With r2SCAN, we obtain for TiWN [Cm] (-1.5% biaxial strain in the (001) plane) an a-axis lattice constant of 5.044 Å, a lattice parameter b of 8.754 Å, a unit-cell parameter c of 4.843 Å, a calculated density of 11.45 g/cm^3, an avg. NN distance rNN of 2.065 Å and a shortest Ti–neighbor distance in the first coordination shell of 2.036 Å.
With PBE+D3(BJ), we obtain for InGaO3 [R-3] (-1.6% biaxial strain in the (0001) plane) an electron effective mass of 0.19 m_0.
Calculations on Cs2PdF6 [Fm-3m] with r2SCAN yield a cell volume per atom of 20.2 Å3/atom. As measured, it has a volume of 20.25 Å³/atom (diffraction).
With r2SCAN, we obtain for Ga4SeTe5 [Cm] (on the lattice of Sb4SeTe5) (remark: doubtful) a DOS within ~0.2 eV of EF of 0.386 states/eV per atom.
Calculations on Cu2CdSnO4 [C2/m] (-0.75% biaxial strain in the (001) plane) with MACE-MPA-0 (machine-learned potential) yield a strain energy per atom of 1.024 meV/atom and a mean in-plane stress σ∥ (positive = tensile) of -1.484 GPa.
Calculations on Ge4Si3C [Cm] (-2.4% biaxial strain in the (001) plane) with PBEsol yield a cell volume per atom of 18.1 Å3/atom.
Calculations on La2PbTiO6 [R-3] with SevenNet-0 (machine-learned potential) yield a cell volume per atom of 15.4 Å3/atom.
Calculations on HgZnSSe [R3m] with SevenNet-l3i5+D3(BJ) (machine-learned potential) (remark: without LO-TO splitting) yield a highest optical phonon frequency at Γ of 274 cm^-1.
With GFN1-xTB (tight binding), we obtain for GaAlP2 [P3m1] (-3% uniaxial strain along [11-20]) a strain energy per atom of 6.778 meV/atom and a uniaxial stress σ (positive in tension) of -3.385 GPa.
Calculations on a two-dimensional crystal of HfSTe (+2.25% biaxial strain in its plane) with PBEsol yield a lowest q = 0 optical phonon frequency ν_opt (minus sign if imaginary) of 78.83 cm^-1.
With PBEsol, we obtain for face-centered cubic Ru a DOS within ~0.2 eV of EF of 1.051 states/eV per atom, an average Fermi velocity of 6.939 10⁵ m/s, a Voigt–Reuss–Hill shear modulus of 200.2 GPa, a Hill Young's modulus EH of 501.6 GPa, an elastic constant C11 of 515.1 GPa and an elastic constant C12 of 249.7 GPa. In experiments on Ru (P63/mmc), the shear modulus is 172 GPa and the Young's modulus is 430 GPa.
With LDA, we obtain for Pt2AuAg [P2/m] a calculated energy band gap of 0.00 eV.
With PBE+U, we obtain for MgCr3Ni4O12 [Im-3] a highest spin moment of any atom of 2.950 μB.
Calculations on Sn2GeSi5 [R3m] (-1% biaxial strain in the (100) plane) with PBEsol yield a strain energy per atom of 2.240 meV/atom and a mean in-plane stress σ∥ (positive = tensile) of -1.572 GPa.
With PBE, we obtain for La2ZnTi3O10 [I-4m2] (at 8 GPa) a ΔV/V of -5.507 %.
Calculations on Sb2Se2Te [R-3m] with GW (G0W0@PBEsol) yield a calculated energy band gap of 0.32 eV.